Computed values

r2SCAN+rVV10 gives MgZn2In4Al3SnSbN12 (P1) a shear modulus of 76 GPa and a Young's modulus of 196 GPa.
r²SCAN predicts that magnesium silicon nitride (Pmc21) has a bulk modulus of 186 GPa. As measured, MgSiN2 (Pna21) has a bulk modulus of 184 GPa (powder).
r²SCAN gives TlGa15As16 (I-43m) a shear modulus of 45 GPa and a Young's modulus of 112 GPa.
r²SCAN gives Sc4NbC4 (C2/m) a density of 4.30 g/cm³, an energy above competing phases of 49 meV/atom, a cohesive energy of 6.53 eV/atom and a states at Fermi level of 0.24 per eV per atom.
r²SCAN gives spinel LiRh2O4 a density of 6.03 g/cm³, an energy above competing phases of 11 meV/atom, a cohesive energy of 4.63 eV/atom and a states at Fermi level of 0.55 per eV per atom.
r²SCAN predicts that Ni2ZnSn2 (P-3m1) has a density of 8.55 g/cm³, an energy above competing phases of 39 meV/atom, a cohesive energy of 3.62 eV/atom and a states at Fermi level of 0.24 per eV per atom.
r²SCAN predicts that Sr2MgAlB3O9 (P63/m) has a volume of 10.2 Å³ per atom.
r²SCAN predicts that Ti2NbB4 (Imm2) has a theoretical band gap of 0.00 eV.
r2SCAN+rVV10 predicts that K2In(HF2)S2 (C2221) has a bulk modulus of 37 GPa.
HSE06 predicts that Be3GePN5 (Pna21) has a theoretical band gap of 6.34 eV.
r2SCAN+rVV10 predicts that the (0001) surface of NaBi4S7 (R-3m) has a surface energy of 0.15 J/m².
HSE06 predicts that lead sesquioxide (P-31m) has a theoretical band gap of 2.77 eV.